Calculated properties

We ran PBE on NiSm2Se4 [Fd-3m, No. 227] and found that its formation energy from the elements is -1.48 eV per atom.
We ran rVV10 on SnHfS4 [P2/m, No. 10] and found that its lowest optical phonon frequency at Γ (imaginary shown as negative) is 37.53 1/cm.
When Al2InScO6 [R3, No. 146] (under biaxial strain of +2% in the (11-20) plane) is calculated with PBEsol, the unit cell dimension a is 5.165 angstrom, the c lattice constant is 13.53 angstrom, the ρ is 5.025 g/cc, the average nearest-neighbor distance ⟨dNN⟩ is 1.930 angstrom, the minimum first-shell coordination distance d_min of Sc is 2.055 angstrom and the longest Sc bond length in the first coordination shell is 2.205 angstrom.
We ran SevenNet-0 (machine-learned potential) on Al2CaSi2 [P-3m1, No. 164] (+3% (0001) biaxial strain, out-of-plane dimension fixed) and found that its lowest optical phonon frequency at Γ (imaginary shown as negative) is 88.87 1/cm.
When strontium dialuminate (SrAl4O7) [C2/c, No. 15] (under uniaxial strain of -2.4% in the [100] direction) is calculated with PBEsol, the atomic volume is 13.0 Å3/atom. Experimentally, unstrained SrAl4O7 (C2/c) has a volume of 13.03 Å³/atom (diffraction).
When Al4P3As [Amm2, No. 38] is calculated with WC, the reciprocal of the direction-averaged inverse hole effective mass is 0.292 m₀.
When BN [P63/mmc] is calculated with optB88-vdW, the atomic volume is 9.0 Å3/atom. Experimentally, it has a volume of 9.04 Å³/atom (diffraction).
When ZnCdTe2 [P-4m2] (+1.2% biaxial strain in the (001) plane) is calculated with PBE, the E_strained − E_unstrained is 1.382 meV per atom and the mean in-plane normal stress in the tension-positive convention is 0.591 GPa.
We ran EAM (force field) on Au2PtAg [P-6m2, No. 187] and found that its lowest optical phonon frequency at Γ (imaginary shown as negative) is 35.44 1/cm.
When AlNiMn [P63/mmc, No. 194] (under uniaxial strain of +1% in the [1-100] direction) is calculated with PBE, the near-Fermi-level density of states (DOS, window half-width ≈ 0.2 eV) is 0.650 states/eV per atom, the spin polarization near EF is -42.57 %, the maximum site-projected spin moment is 2.992 μB, the E_strained − E_unstrained is 0.777 meV per atom and the uniaxial stress (tension positive) is 2.078 GPa.
We ran PBE+D3(BJ) on SnSSe [Cm, No. 8] (under biaxial strain of +0.8% in the (001) plane) and found that its unit cell dimension a is 13.11 angstrom, its unit-cell parameter b is 7.566 angstrom, its c lattice constant is 5.871 angstrom, its ρ is 5.244 g/cc, its average nearest-neighbor distance ⟨dNN⟩ is 2.646 angstrom and its minimum first-shell coordination distance d_min of S is 2.604 angstrom.
When MoAl2 [I4/mmm] is calculated with r2SCAN, the near-Fermi-level density of states (DOS, window half-width ≈ 0.2 eV) is 0.865 states/eV per atom and the mean carrier speed at the Fermi energy is 3.220 10⁵ m/s.
When Bi2Sr [Cmcm, No. 63] (lattice fixed to that of CaBi2) is calculated with r2SCAN (remark: doubtful), the near-Fermi-level density of states (DOS, window half-width ≈ 0.2 eV) is 0.351 states/eV per atom.
We ran PBE on a sheet of Ga2TeSe and found that its lowest optical phonon frequency at Γ (imaginary shown as negative) is 48.13 1/cm.
When AlGa6N7 [C2/m, No. 12] is calculated with PBE, the formation energy from the elements is -0.13 eV per atom.
We ran PBEsol on Ag3La3Si2Ge [P-6, No. 174] (remark: doubtful) and found that its near-Fermi-level density of states (DOS, window half-width ≈ 0.2 eV) is 0.189 states/eV per atom.